Simulation summary

With PET-MAD-S 1.6 (machine-learned potential), we obtain for Pt2CuGa in Cmmm a volume of 14.0 A^3/atom.
Calculations on paramontroseite VO₂ ((001) in-plane biaxial strain of -1%) with HISS yield a volume of 10.6 A^3/atom. Experimentally, unstrained VO2 (Pnma) has a volume of 11.21 Å³/atom (diffraction).
With DFT (r2SCAN), we obtain for Bi2SeS in R3m a volume of 26.3 A^3/atom.
With r²SCAN+D3(BJ), we obtain for CuAuS₄Cl₂ in C2 a volume of 23.3 A^3/atom.